Compound & Symmetry & Case & Theory & Remark & Result & experiment \\
\hline
orthorhombic Zr$_3$RhS (zirconium rhodium sulfide) & Cmcm & (021) surface plane & r2SCAN & - & surface energy 1.70 J/m2 & - \\
orthorhombic Sc$_{10}$Ge$_3$Sb$_3$ & Amm2 & - & r2SCAN & - & bulk modulus 85 GPa & - \\
cubic Sc$_3$CdO (scandium cadmium oxide) & Pm$\bar{3}$m & - & r2SCAN+rVV10 & - & density 5.10 g/cm³; cohesive energy 4.92 eV/atom; states at Fermi level 0.447 per eV per atom & - \\
triclinic NbSe$_2$Br$_2$ & P$\bar{1}$ & - & HSE06 with spin-orbit coupling & - & theoretical band gap 1.84 eV & - \\
monoclinic HfTi$_5$N$_6$ (hafnium titanium nitride) & C2/m & - & r2SCAN+rVV10 & - & volume 9.8 Å³/atom & - \\
ScPdZn & P-62m & (11-21) surface & r2SCAN & - & surface energy 1.27 J/m2 & - \\
Hg4TeSeS2 & I-4 & - & r2SCAN+rVV10 & - & density 7.80 g/cm³; energy above competing phases 39 meV/atom; cohesive energy 1.96 eV/atom; states at Fermi level 0.01 per eV per atom & - \\
LaAuO2 & P63/mmc & - & the study of doping limits (r2SCAN, against HSE06's band edges) & - & n-type doping limit below the conduction-band bottom 1.26 eV; p-type doping limit above the valence-band top 0.41 eV & - \\
rhombohedral BiAs (bismuth arsenide) & R3m & neutral arsenic vacancy (VAs), As-rich & r2SCAN+rVV10 & - & formation energy 1.53 eV & - \\
Sc4CN & C2/m & (100) surface & r2SCAN & - & work function 4.42 eV & - \\
orthorhombic YWB$_4$ (yttrium tungsten boride) & Pbam & - & r2SCAN & - & volume 10.6 Å³/atom & - \\
orthorhombic Zn$_3$V$_2$O$_8$ (zinc vanadium oxide) & Cmce & - & HSE06 & - & theoretical band gap 4.51 eV & band gap = 2.96 eV (powder, UV-vis absorption edge with integrating sphere) \\
rhombohedral NaSr$_3$Be$_3$(BO$_3$)$_3$F$_4$ & R3m & - & r2SCAN & - & volume 11.6 Å³/atom & volume = 11.38 Å³/atom (93 K, diffraction) \\
triclinic Ag$_{16}$Cu$_8$RuP$_7$Se$_{32}$ & P1 & - & r2SCAN & the magnetic order is undecided & net magnetic moment 0.02 μB/atom & - \\
orthorhombic Y$_2$Ti$_3$O$_9$ (yttrium titanium oxide) & Pnma & - & r2SCAN & - & bulk modulus 184 GPa & - \\
rhombohedral Hf$_4$C$_3$ (hafnium carbide) & R$\bar{3}$m & (10$\bar{1}$7) surface plane & r2SCAN & - & surface energy 1.97 J/m2 & - \\
scheelite-type YVO$_4$ & - & lithium at an interstitial site (Li$_\text{i}$) & r2SCAN & - & binding energy of one added Li atom 0.77 eV; voltage for one added Li atom 0.77 V; volume that one added Li atom takes up 4.4 Å³; change of the cell's net moment with one Li atom added 1 μB & - \\
Cs12Ir3MoF28 & Immm & - & HSE06 & - & theoretical band gap 0.41 eV & - \\
wurtz-stannite Cu$_2$ZnSiS$_4$ & - & - & r2SCAN+rVV10, with faces that a learned potential relaxed and DFT didn't & - & formation energy of a 5 nm particle, from slabs that a learned potential relaxed and DFT didn't -0.596 eV per atom & - \\
tetragonal Ta-Be compound TaBe$_{12}$(101) & I4/mmm & - & r2SCAN & - & adsorption energy of whole H2 in r2SCAN -0.82 eV & - \\
monoclinic AuSb$_2$ (gold antimonide) & C2/c & (100) surface plane, slab: large & r2SCAN & - & adsorption energy of COOH by r2SCAN -0.60 eV; adsorption energy of HCOO by r2SCAN -1.01 eV; adsorption energy of COOH less that of HCOO by r2SCAN 0.406 eV & - \\
monoclinic Cu$_2$CdSnSe$_2$S$_2$ & C2 & - & r2SCAN+rVV10 & - & formation energy -0.48 eV/atom & - \\
famatinite Cu3SbS4 & I-42m & - & RPBE & on (102) & double layer's capacitance in RPBE 13.4 μF/cm²; potential of zero charge in RPBE 0.38 V & - \\
BiNbO4 & Pnna & Ge on Bi's site & r2SCAN, against HSE06's band edges & - & defect's donor level, below the conduction-band bottom 2.32 eV; defect's acceptor level, above the valence-band top 2.04 eV; defect's deepest level, from the nearer band edge 2.04 eV & - \\
monoclinic Ag$_2$Ti$_4$O$_9$ (silver titanium oxide) & C2/m & - & r2SCAN & - & formation energy -2.67 eV/atom & - \\
orthorhombic BeGeN$_2$(010) & Pna2$_1$ & - & band alignment in G0W0 (on r2SCAN's bands) & - & ionisation energy by G0W0 at the most stable face 7.60 eV; electron affinity by G0W0 2.05 eV & - \\
orthorhombic Ba$_2$ZnSb$_2$ (barium zinc antimonide) & Ibam & - & r2SCAN+rVV10 & - & density 5.46 g/cm³; energy above competing phases -58 meV/atom; cohesive energy 3.42 eV/atom & - \\
Na8Tl7Ni8FeF48 & P312 & (0001) surface & r2SCAN & - & surface energy 0.30 J/m2 & - \\
tetragonal Ca-Mn-Al compound CaMn$_4$Al$_8$(101) & I4/mmm & - & r2SCAN & - & surface energy 1.47 J/m2 & - \\
triclinic Cr$_8$O$_{21}$ (chromium oxide) & P$\bar{1}$ & - & r2SCAN+U & - & bulk modulus 29 GPa & - \\
rhombohedral Sc$_2$AsS(10$\bar{1}$4) & R$\bar{3}$m & - & r2SCAN & - & adsorption energy of whole H2 in r2SCAN -0.17 eV & - \\
V$_2$CP MAX phase(10$\bar{1}$0) & - & - & RPBE & - & adsorption energy of whole N2 in RPBE -0.09 eV & - \\